Within DFT (PBEsol), InCoAgPd3 in #156 is found to have an atomic volume of 15.2 Å^3/atom.
Within MACE-MPA-0 (machine-learned potential), YVO4 in I41/amd (+3% uniaxial strain along [110]) is found to have an atomic volume of 14.0 Å^3/atom. Measurements on unstrained YVO4 (I41/amd) find a volume of 13.28 Å³/atom (diffraction).
Within SevenNet-0 (machine-learned potential), Nb2SrCaO6 in #123 is found to have an incompressibility of 179 GPa.
Within DFT (PBE), NiPtCo6Fe6 in #99 (-1.5% uniaxial strain along [100]) is found to have a total magnetic moment per atom of 2.00 μB/atom.
Within GFN1-xTB (tight binding), SnSi5C6 in #8 (-3% biaxial strain in the (001) plane) is found to have a direction-averaged hole mass mh (harmonic mean) of 0.792 mₑ, a ΔE vs. the undeformed cell of 31.53 meV atom⁻¹ and an avg. in-plane stress (+ = tension) of -15.24 GPa.
Within RPBE, BVC2 in #186 is found to have a calculated energy gap of 0.00 eV.
Within DFT (PBE), a free-standing 2D crystal of zirconium diselenide (ZrSe2) is found to have an electron affinity (EA) of 5.18 eV.
Within SevenNet-l3i5 (machine-learned potential), WFeN2 in #187 (+1.5% shear strain between [11-20] and [0001]) is found to have a ΔE vs. the undeformed cell of 0.216 meV atom⁻¹ and a shear stress component of 0.442 GPa.
Within PBE+D3, Ag5PS4Cl2 in #38 (remark: doubtful) is found to have a direction-averaged hole mass mh (harmonic mean) of 0.903 mₑ.
zinc rhodium oxide (ZnRh2O4) in #227 (-1% biaxial strain in the (001) plane) was studied in CHGNet 0.3.0 (machine-learned potential), where its ΔE vs. the undeformed cell equals 0.931 meV atom⁻¹ and its avg. in-plane stress (+ = tension) equals -1.380 GPa.
Within DFT (PBEsol), Ni3PtSi4 in #6 (+0.5% biaxial strain in the (001) plane) is found to have a lattice parameter along the a axis of 5.219 Å, a lattice parameter b of 3.445 Å, a length of lattice vector c of 5.641 Å, a mass density of 7.918 g cm⁻³, a mean distance to the closest neighbouring atom of 2.302 Å and a shortest center-to-vertex distance in the Ni coordination polyhedron of 2.242 Å.
Sn3SrBa2O9 in #164 was studied in rigid-ion Morse (force field), where its lowest zone-center optical phonon frequency (negative if imaginary) equals 96.35 cm^-1.
Ge3Sn2Te5 in C2/m was studied in WC (remark: doubtful: the gap is so narrow that the bands may be crossed or inverted), where its calculated energy gap equals 0.11 eV.
InGaAlAs3 in Imm2 (+3% biaxial strain in the (100) plane, other dimensions held) was studied in PET-OMAD-S (machine-learned potential), where its ΔE vs. the undeformed cell equals 19.03 meV atom⁻¹ and its avg. in-plane stress (+ = tension) equals 3.861 GPa.
Within DFT (PBE), Ga3InP3Sb in #25 is found to have an average DOS within approximately ±0.2 eV of the Fermi level of 0.020 states/eV per atom.
Within DFT (LDA), Zn6CdMgO8 in #8 (+1% biaxial strain in the (001) plane, other dimensions held) is found to have a conduction-band effective mass of 0.16 mₑ.
niobium disulfide (NbS2) in #164 was studied in PBE+D3(BJ), where its C13 equals 12.54 GPa, its C33 equals 66.59 GPa, its C44 equals 24.54 GPa and its ν_VRH equals 0.188.
Within DFT (PBEsol), NbTa6C7 in #71 (-1% biaxial strain in the (001) plane) is found to have an average DOS within approximately ±0.4 eV of the Fermi level of 0.312 states/eV per atom, a ΔE vs. the undeformed cell of 5.067 meV atom⁻¹ and an avg. in-plane stress (+ = tension) of -7.436 GPa.
Within DFT (PBEsol), Al8P4Sb3As in #160 is found to have an atomic volume of 23.9 Å^3/atom.
Within DFT (r2SCAN), W2IrPt in Pmm2 (+3% uniaxial strain along [010]) is found to have a lattice parameter along the a axis of 2.744 Å, a lattice parameter b of 4.605 Å, a length of lattice vector c of 4.857 Å, a mass density of 20.42 g cm⁻³, a mean distance to the closest neighbouring atom of 2.744 Å and a shortest center-to-vertex distance in the Ir coordination polyhedron of 2.744 Å.
InSc4N5 in #166 was studied in rSCAN (remark: doubtful: it includes the strain energy of another functional's geometry), where its formation energy per atom equals -1.74 eV per atom.
Zn4S2SeTe in #25 (-1% biaxial strain in the (010) plane) was studied in TPSS (remark: doubtful), where its direction-averaged hole mass mh (harmonic mean) equals 0.307 mₑ.
CsICl2 in R-3m was studied in RPBE (remark: doubtful: it relaxed to a cell whose proportions differ from the given one's by over 8%; without LO-TO splitting), where its highest optical phonon frequency at Γ equals 241 cm^-1.
MnSc2S4Cl2 in #139 was studied in DFT (PBE), where its mass density equals 2.217 g cm⁻³, its mean distance to the closest neighbouring atom equals 2.393 Å, its lattice parameter along the a axis equals 7.140 Å, its length of lattice vector c equals 10.11 Å and its average of the 4 shortest interatomic distances from the Mn site equals 2.287 Å.